Crystal & Space group & Case & Theory & Remark & Result & measured \\
\hline
VWS3Se & P3m1 & - & r2SCAN+D3(BJ) & - & near-Fermi-level density of states (DOS, window half-width ≈ 0.4 eV) 0.188 states/eV per atom; spin polarization near the Fermi level -43.28 %; largest single-site spin moment (m_max) 0.966 μB & - \\
monoclinic PtRuNiSi3 & Pm & - & HSE06 & - & computed E_gap 0.0 eV & - \\
tetragonal Ta2Re & I4/mmm & - & PBEsol & - & near-Fermi-level density of states (DOS, window half-width ≈ 0.2 eV) 0.357 states/eV per atom; average electron speed at the Fermi level 7.665 10⁵ m/s; GH 132.0 GPa; E_VRH 340.1 GPa; C11 461.5 GPa; C12 179.2 GPa & - \\
hexagonal Zr6SnBi2 & P-62m & - & r2SCAN & - & a 7.765 angstrom; lattice constant c 4.087 angstrom; volumetric mass density 8.435 g/cc; average nearest-neighbor distance ⟨dNN⟩ 2.950 angstrom & - \\
Cs2PdSe2 & Immm & - & r2SCAN & - & formation energy from the elements -1.1 eV/atom & - \\
rhombohedral ScPdCu3Ni & R3m & - & PBEsol & - & near-Fermi-level density of states (DOS, window half-width ≈ 0.2 eV) 0.422 states/eV per atom & - \\
triclinic ordered CuIn0.5Al0.5S0.5Se1.5 & P1 & - & PBE0 & - & computed E_gap 2.3 eV & - \\
tetragonal TiW2Mn & P4/nmm & - & r2SCAN & - & a 4.345 angstrom; lattice constant c 6.176 angstrom; volumetric mass density 13.40 g/cc; average nearest-neighbor distance ⟨dNN⟩ 2.633 angstrom; shortest W–neighbor distance in the first coordination shell 2.640 angstrom; largest W–ligand distance in the first coordination shell 3.250 angstrom & - \\
tetragonal ordered LaCo2In0.5Ga1.5 & P-4m2 & -0.5% uniaxial strain along [001] & r2SCAN & - & a 4.214 angstrom; lattice constant c 9.961 angstrom; volumetric mass density 7.862 g/cc; average nearest-neighbor distance ⟨dNN⟩ 2.575 angstrom; shortest La–neighbor distance in the first coordination shell 3.126 angstrom; largest La–ligand distance in the first coordination shell 3.441 angstrom & - \\
monoclinic InBiSb2S3Te3 & Cm & Cm order with 100% unlike pairs & rev-vdW-DF2 & - & atomic volume 29 Å^3/atom & - \\
tetragonal ScO2 & I41/amd & - & r2SCAN+rVV10 & - & formation energy from the elements -2.7 eV/atom & - \\
MoPd7 & P-6m2 & - & HSE06 & - & near-Fermi-level density of states (DOS, window half-width ≈ 0.2 eV) 0.592 states/eV per atom; GH 61.13 GPa; E_VRH 166.6 GPa; C11 297.9 GPa; C12 163.4 GPa; C13 136.3 GPa & - \\
tetragonal AgGa5 & I4/mcm & - & PBEsol & - & minimum optical phonon frequency ω_min at the Γ point (imaginary modes negative) 30.57 cm-1 & - \\
trigonal Hg2Mg4SeTe5 & P3m1 & - & HSE06 & - & computed direct band gap 0.977 eV & - \\
tetragonal Mn3Pt & P-4m2 & - & PBEsol & - & atomic volume 13 Å^3/atom & Mn3Pt (Pm-3m): volume = 14.08 Å³/atom (diffraction) \\
tetragonal Ta3Ni2 & I4/mmm & - & MACE-MPA-0 (machine-learned potential) & - & compression modulus 183 GPa & - \\
trigonal ZrSeTe & P3m1 & - & rev-vdW-DF2 & - & near-Fermi-level density of states (DOS, window half-width ≈ 0.4 eV) 0.260 states/eV per atom; ΔE relative to the P21/m configuration -9.111 meV/atom & - \\
tetragonal Nb7Sn & I4/mmm & +2.4% biaxial strain in the (110) plane, other dimensions held & GFN1-xTB (tight binding) & - & total energy per atom referenced to zero strain 14.43 meV/atom; half-trace of the in-plane stress tensor (compression negative) 4.615 GPa & - \\
tetragonal Rb3AlF6 & I4/m & - & r2SCAN & - & atomic volume 17 Å^3/atom & - \\
triclinic ordered Cs0.4Na0.2Li0.4Br & P1 & +1.5% uniaxial strain along [100] & PET-OMAD-S+D3(BJ) (machine-learned potential) & - & total energy per atom referenced to zero strain 0.378 meV/atom; uniaxial stress (tension positive) 0.254 GPa & - \\
tetragonal HfFe2In & P4/mmm & on the lattice of TiFe2In & LDA (VWN) & - & computed E_gap 0.0 eV & - \\
SrRh2SiGe & I4mm & - & r2SCAN & - & near-Fermi-level density of states (DOS, window half-width ≈ 0.2 eV) 0.287 states/eV per atom & - \\
monoclinic Ag3In5 & Cm & - & PET-MAD-S 1.6 (machine-learned potential) & - & atomic volume 22 Å^3/atom & - \\
Mn4Co2SnSi & P-4m2 & on the lattice of Mn4Co2SiGe & r2SCAN & doubtful & near-Fermi-level density of states (DOS, window half-width ≈ 0.2 eV) 0.426 states/eV per atom; spin polarization near the Fermi level 99.95 %; largest single-site spin moment (m_max) 3.185 μB & - \\